Formula; Space group; System; Functional; Result; measured
InS; #139; -; HSE06; computed Eg 0.60 eV; InS (orthorhombic, Pnnm): band gap = 1.9 eV
Ga2S3; Cmc21; -; r2SCAN+rVV10; bulk modulus B 38 GPa; Ga2S3 (Cc): bulk modulus = 49 GPa (powder, high-pressure X-ray diffraction data of Lai et al.)
ScNiAl; Cmcm; (010) surface, no spin; r2SCAN; E_vac − EF 3.57 eV; -
Nb3MoTe2; #99; -; r2SCAN+rVV10; formation energy per atom -0.28 eV atom⁻¹; -